Calculated properties

Q: What does revPBE give for CaMnSi (P4/nmm) (-0.75% uniaxial strain along [001])?
A: The DOS within ~0.2 eV of EF is 0.702 states/eV per atom, the spin polarization near the Fermi level is -35.19 % and the maximum atom-resolved spin moment is 2.477 Bohr magnetons.
When unstrained CaMnSi (P4/nmm) is measured, the ordered moment is 2.84 μB (powder, for Mn, neutron diffraction).

Task: estimate the DFT (PBEsol) result for ScV2N2Br (P-6m2) (+4.5% uniaxial strain along [1-100], other dimensions held).
Answer: DOS within ~0.2 eV of EF 0.779 states/eV per atom, E(ε) − E(0) 20.96 meV per atom and stress along the uniaxial loading direction (positive for tension) 11.22 GPa

Task: estimate the DFT (PBEsol) result for Ti2PdZn (P4/mmm) ((001)-plane biaxial strain: +2%, cell clamped out of plane).
Answer: DOS within ~0.2 eV of EF 1.108 states/eV per atom, Fermi velocity averaged over the Fermi surface 2.584 10⁵ m/s, E(ε) − E(0) 10.08 meV per atom and ⟨σ∥⟩ (tension positive) 5.555 GPa

Task: estimate the r2SCAN meta-GGA result for PtCu (P63/mmc).
Answer: DOS within ~0.2 eV of EF 0.376 states/eV per atom and Fermi velocity averaged over the Fermi surface 8.138 10⁵ m/s

Task: estimate the DFT-LDA result for ZrMoC2 (P4/mmm) (uniaxially strained by +1.5% along [001]).
Answer: DOS within ~0.2 eV of EF 0.427 states/eV per atom and Fermi velocity averaged over the Fermi surface 6.215 10⁵ m/s

Q: What does AM05 give for platinum silicide (P213)?
A: The DOS within ~0.2 eV of EF is 0.219 states/eV per atom.

Task: estimate the TPSS result for Ni2GaSb (Pmn21).
Answer: DOS within ~0.2 eV of EF 0.310 states/eV per atom

Task: estimate the DFT (PBE) result for Ti4AlSi3 (I4/mmm).
Answer: DOS within ~0.2 eV of EF 0.572 states/eV per atom

Q: What does DFT (PBE) give for NaLaRu2O6 (I-42m)?
A: The DOS within ~0.2 eV of EF is 0.527 states/eV per atom and the spin polarization near the Fermi level is -34.37 %.

Task: estimate the DFT (PBEsol) result for Co7Cu3 (Amm2).
Answer: DOS within ~0.2 eV of EF 0.798 states/eV per atom, spin polarization near the Fermi level -56.43 % and maximum atom-resolved spin moment 1.644 Bohr magnetons

Task: estimate the rev-vdW-DF2 result for PtTe (R-3m) (ε_biax = +0.5% in the (0001) plane).
Answer: DOS within ~0.2 eV of EF 0.490 states/eV per atom, Fermi velocity averaged over the Fermi surface 7.695 10⁵ m/s, E(ε) − E(0) 0.567 meV per atom and ⟨σ∥⟩ (tension positive) 0.732 GPa

Task: estimate the DFT (PBEsol) result for SrAg2ZrSn2 (R3m) (ε_biax = -0.8% in the (0001) plane).
Answer: DOS within ~0.2 eV of EF 0.200 states/eV per atom, E(ε) − E(0) 1.256 meV per atom and ⟨σ∥⟩ (tension positive) -1.066 GPa